{"compound": "PbGaSiH", "space_group": "P3m1", "method": "PET-OMat-S (machine-learned potential)", "remark": "doubtful: it relaxed to a cell whose proportions differ from the given one's by over 8%", "energy of formation [eV/atom]": 0.24}
{"compound": "ordered Cd0.5Hg0.5Te", "space_group": "P3m1, #156", "method": "LAK", "energy of formation [eV/atom]": -0.32}
{"compound": "ordered Hf0.5Ti0.5Si2", "space_group": "F222, #22", "method": "r²SCAN", "energy of formation [eV/atom]": -0.48}
{"compound": "ordered CaTe0.75S0.25", "space_group": "Pm-3m, #221", "method": "SCAN", "energy of formation [eV/atom]": -1.91}
{"compound": "Al3PSb2", "space_group": "I-4m2, #119", "method": "PET-OMAD-S (machine-learned potential)", "energy of formation [eV/atom]": -0.22}
{"compound": "ordered NiGe0.25Si0.75", "space_group": "R3, #146", "method": "GGA-PBEsol", "energy of formation [eV/atom]": -0.42}
{"compound": "LaPd2", "space_group": "P6/mmm, #191", "method": "MACE-MPA-0 (machine-learned potential)", "energy of formation [eV/atom]": -0.76}
{"compound": "Ti3CdC", "space_group": "Pm-3m", "method": "DFT-LDA", "energy of formation [eV/atom]": -0.53}
{"compound": "TiCuAl2", "space_group": "P4/mmm, #123", "method": "PW91", "energy of formation [eV/atom]": -0.40}
{"compound": "Ru2RhAg", "space_group": "P3m1, #156", "method": "GGA-PBEsol", "energy of formation [eV/atom]": 0.19}
{"compound": "VNbC", "space_group": "I-4m2, #119", "method": "r²SCAN", "energy of formation [eV/atom]": -0.40}
{"compound": "L12 Cu3Pd", "method": "PET-OMAD-S (machine-learned potential)", "energy of formation [eV/atom]": -0.10}
{"compound": "WC-type tantalum arsenide", "method": "PET-OMat-S (machine-learned potential)", "energy of formation [eV/atom]": -0.51}
{"compound": "Cr3Mo", "space_group": "Fm-3m", "method": "GGA-PBEsol", "energy of formation [eV/atom]": 0.06}
{"compound": "B11 TiCu", "method": "BLYP+SOC", "remark": "doubtful: it includes the strain energy of another functional's geometry", "energy of formation [eV/atom]": -0.10, "measured": "formation enthalpy -22.2 kJ/mol (powder, calorimetry)"}
{"compound": "hafnium dichloride", "space_group": "Fm-3m, #225", "method": "SCAN", "remark": "doubtful: it includes the strain energy of another functional's geometry", "energy of formation [eV/atom]": -0.94}